DFT results

DFT-r2SCAN gives trigonal Zn₃Cd₃S₅Te (P3m1) a formation energy of -0.78 eV atom⁻¹.
DFT-r2SCAN predicts that hexagonal NaK₅S₃ (P-62m) (remark: doubtful) has a harmonic mean of the directional hole effective masses of 1.022 mₑ.
PET-MAD-S 1.6 (machine-learned potential) predicts that trigonal Zn₃Mg₃S₅Se (P3m1) has a bulk modulus of 63 GPa.
SCAN predicts that orthorhombic Ca₂KCsSb₂ (Pmmm) has a near-Fermi-level density of states (DOS, window half-width ≈ 0.2 eV) of 0.242 states/eV per atom.
GW (G0W0@PBE) predicts that trigonal Zn₃MgS₂Se₂ (P3m1) (pressure: 4 GPa) has a calculated band-gap energy of 3.17 eV.
MS2 predicts that tetragonal NbHfCN (P4/mmm) has a formation energy of -1.14 eV atom⁻¹.
DFT-r2SCAN gives RuB2 (Pmmn) (+0.8% biaxial strain in the (001) plane) a near-Fermi-level density of states (DOS, window half-width ≈ 0.2 eV) of 0.193 states/eV per atom, a strain-induced change in total energy of 2.206 meV atom⁻¹ and a ⟨σ∥⟩ (tension positive) of 4.929 GPa.
BLYP gives orthorhombic PtPd₂Fe (Fmmm) (ferromagnetic) a net magnetic moment μ of 0.99 μB/atom.
PET-OMat-S (machine-learned potential) gives Ni2MnHg (Fm-3m) (remark: doubtful: the cell is unstable against strain in DFT) an elastic tensor component C11 of 120.2 GPa, an elastic tensor component C12 of 139.5 GPa and an elastic tensor component C44 of 63.62 GPa.
rSCAN predicts that orthorhombic ZrHf₃O₈ (Pmm2) ((100) biaxial strain, ε = +1.6%) has a CBM effective mass of 1.29 mₑ.
PBE+D3(BJ) gives 2H-TaS₂ a lowest zone-centre optic mode frequency (negative when imaginary) of 31.53 cm^-1.
DFT-PBEsol gives orthorhombic B₃Sb₂As (Imm2) ((001) biaxial strain, ε = -0.75%) a cell length a of 3.565 angstrom, a b lattice parameter of 10.70 angstrom, a cell length c of 5.111 angstrom, a mass density of 5.978 g/cc, a mean nearest-neighbour distance of 2.129 angstrom and a shortest bond length from B to its first coordination sphere of 2.059 angstrom.
MACE-MPA-0 (machine-learned potential) predicts that NiAs-type PtSn (P63/mmc) (-2% uniaxial strain along [11-20]) (remark: without LO-TO splitting) has a highest phonon wavenumber at q = 0 (without LO–TO splitting) of 162 cm^-1.
HSE06@PBE gives Mg2CdGe3O6 (Cm) a calculated lowest direct band-gap energy E_dir of 2.977 eV.
DFT-HSE06 gives trigonal C₃Si (P3m1) a calculated lowest direct band-gap energy E_dir of 4.535 eV.
DFT-PBE predicts that orthorhombic B₅N₂P₃ (Imm2) has a calculated band-gap energy of 0.60 eV.
MACE-MPA-0 (machine-learned potential) predicts that orthorhombic MoW₂Si₆ (C222) (uniaxially strained by +3% along [100]) has an average volume per atom of 13.6 Å3/atom.
DFT-PBEsol predicts that SnGe7 (Amm2) (+2% uniaxial strain along [100], other dimensions held) has a near-Fermi-level density of states (DOS, window half-width ≈ 0.2 eV) of 0.050 states/eV per atom, a strain-induced change in total energy of 3.214 meV atom⁻¹ and a longitudinal stress in uniaxial tension (+) or compression (−) of 2.204 GPa.
PBE+D3(BJ) predicts that tetragonal ZrGeTe (P4/nmm) (uniaxially strained by +2.4% along [001]) has an average volume per atom of 21.1 Å3/atom. In the lab, unstrained ZrGeTe (P4/nmm) shows a volume of 21.42 Å³/atom (diffraction).
PET-MAD-S 1.6 (machine-learned potential) predicts that Sn5GeSi4 (Imm2) has an average volume per atom of 27.5 Å3/atom.
DFT-PBE predicts that orthorhombic MnP (uniaxial ε_[010] = +3%, ε⊥ = 0) has a near-Fermi-level density of states (DOS, window half-width ≈ 0.2 eV) of 0.499 states/eV per atom, a spin polarization around the Fermi energy of -53.51 %, a largest single-site spin moment (m_max) of 1.572 Bohr magnetons and a longitudinal stress in uniaxial tension (+) or compression (−) of 6.251 GPa. In experiments on unstrained MnP (Pnma), the ordered moment is 1.29 μB (for Mn).
DFT-r2SCAN predicts that antiperovskite ZnCo₃C has a near-Fermi-level density of states (DOS, window half-width ≈ 0.2 eV) of 0.640 states/eV per atom, a spin polarization around the Fermi energy of -51.48 % and a largest single-site spin moment (m_max) of 1.579 Bohr magnetons.
PW91 gives orthorhombic Sc₂PBr₂Cl (Pmmm) a near-Fermi-level density of states (DOS, window half-width ≈ 0.2 eV) of 0.338 states/eV per atom.
DFT-PBEsol gives tetragonal SnMg₂SiN₄ (I-4) a harmonic mean of the directional hole effective masses of 1.062 mₑ, an isotropic shear modulus μ (Hill approximation) of 76.65 GPa, an isotropic Young's modulus in the Voigt–Reuss–Hill (VRH) scheme of 196.9 GPa, an elastic tensor component C11 of 226.7 GPa and an elastic tensor component C12 of 103.3 GPa.
DFT-PBEsol predicts that Ga4SbAs3 (P-43m) (+3% uniaxial strain along [110]) (remark: doubtful: the gap is so narrow that the bands may be crossed or inverted) has a calculated lowest direct band-gap energy E_dir of 0.054 eV. As measured, GaAs0.75Sb0.25 (alloy, F-43m) has a band gap of 1.08 eV (film, 300 K, photoemission).
rev-vdW-DF2 gives 1T-CrSe₂ ((0001) biaxial strain, ε = +3%) a cell length a of 3.591 angstrom, a cell length c of 5.503 angstrom, a mass density of 5.673 g/cc, a mean nearest-neighbour distance of 2.500 angstrom, a shortest bond length from Se to its first coordination sphere of 2.500 angstrom and a longest center-to-vertex distance in the Se coordination polyhedron of 2.500 angstrom. In experiments on unstrained CrSe2 (octahedral coordination, P-3m1), a = 3.399, c = 5.915 Å.
DFT-PBE gives tetragonal NbTaN₂ (P4/mmm) a bulk modulus of 320 GPa.
DFT-r2SCAN gives tetragonal Cd₅SeTe₄ (I-4) (uniaxially strained by +4.5% along [110]) a harmonic mean of the directional hole effective masses of 0.215 mₑ.
DFT-PBEsol predicts that Si2Ni (Fm-3m) has an average volume per atom of 13.1 Å3/atom. Experimentally, it has a volume of 13.17 Å³/atom (diffraction).
DFT-PBE predicts that cubic In₃GaN₄ (P-43m) has a formation energy of 0.02 eV atom⁻¹.
DFT (LDA) predicts that Ga6P4SbAs (Pm) (-3.6% biaxial strain in the (001) plane, other dimensions held) (remark: doubtful) has a CBM effective mass of 0.23 mₑ.
DFT (LDA) gives hexagonal Ca₂STe (P-6m2) an average volume per atom of 32.1 Å3/atom.